orthorhombic BaMgF4 (space group Cmcm), +1% uniaxial strain along [010] | PBEsol | energy relative to the unstrained cell: 0.083 meV/atom | uniaxial stress, positive in tension: 0.625 GPa
SnPb5S2Se4 (space group C2/m) | PET-MAD-S 1.6 (machine-learned potential) | bulk modulus: 50 GPa
rhombohedral BaMgAgGa (space group R3m), at 3 GPa | r²SCAN+D3(BJ) | density of states within about 0.2 eV of the Fermi level: 0.569 states/eV per atom | mean Fermi velocity: 3.642 10⁵ m/s
hexagonal CaAuBi (space group P6_3/mmc), on the lattice of CaAgBi | rev-vdW-DF2 | computed band gap: 0.0 eV
BaLaPd2As2 (space group P-3m1) | r2SCAN | density of states within about 0.2 eV of the Fermi level: 0.258 states/eV per atom
cubic IrPt3 (space group Pm-3m) | LDA | volume: 14 Å³ per atom
cubic Cs2NaNF6 (space group Fm-3m) | RPA@r²SCAN | formation energy: -1.6 eV per atom
triclinic C5H4N2O3Te2 (space group P-1) | mTASK | computed smallest direct gap: 2.960 eV
AgBC4N4 (space group P-43m) | HSE06 | mean electron effective mass: 2.37 electron masses
rhombohedral Cu3NbSe3Te (space group R3m) | PBEsol | formation energy: -0.4 eV per atom
MoW3Se7Te (space group P3m1) | HSE06+D3(BJ) | volume: 19 Å³ per atom
orthorhombic Ba2TlP2 (space group Cmc2_1) | r2SCAN | computed band gap: 0.0 eV
body-centered cubic Mo, -1.5% biaxial strain in the (111) plane | r2SCAN | volume: 15 Å³ per atom [measured: unstrained Mo (Im-3m): volume 15.58 Å³/atom (diffraction)]
LiMgPdSn-type CrFeCoGe | r²SCAN+rVV10 | computed band gap: 0.0 eV
tetragonal YRuIn5 (space group P4/mmm) | PBEsol | formation energy: -0.3 eV per atom
orthorhombic RbAg3Cl6 (space group Cmmm) | PET-MAD-S 1.6 (machine-learned potential) | volume: 27 Å³ per atom
orthorhombic MgCd2Y3Au2Ag (space group Amm2), Amm2 order with 33% unlike pairs | r2SCAN | density: 8.278 g/cm³ | mean distance to the nearest neighbour: 2.888 Å | lattice constant a: 7.961 Å | lattice constant b: 13.31 Å | lattice constant c: 7.708 Å
monoclinic Pb2Hg2SSe3 (space group Cm) | LDA (remark: doubtful: the gap is so narrow that the bands may be inverted) | hole mass (harmonic mean over directions): 0.366 m_e
monoclinic C2H12Ga2N2 (space group P2_1/c), at 8 GPa | r²SCAN+rVV10 | mean electron effective mass: 1.15 electron masses
KAuTeSe2 (space group C2/c) | HSE06 | mean electron effective mass: 0.28 electron masses
cubic SiP2 (space group Pa-3), on the lattice of GeP2 | rSCAN | density of states within about 0.4 eV of the Fermi level: 0.132 states/eV per atom
C8H6Te2 (space group P21/c) | r²SCAN+D3(BJ)-ATM | formation energy: 0.2 eV per atom
hexagonal CuAl3 (space group P6_3/mmc) | PBEsol | reflectance at 589 nm: 89.01 % | refractive index at 589 nm: 1.159 | extinction coefficient at 589 nm: 6.125 | refractive index at 193 nm: 0.449 | extinction coefficient at 193 nm: 2.099
monoclinic SiH4 (space group C2/c), at 6 GPa | HSE06+D3 (remark: doubtful: two programs disagree under rev-vdW-DF2) | lattice constant b: 3.754 Å | lattice constant c: 6.993 Å | change in volume: -38.32 %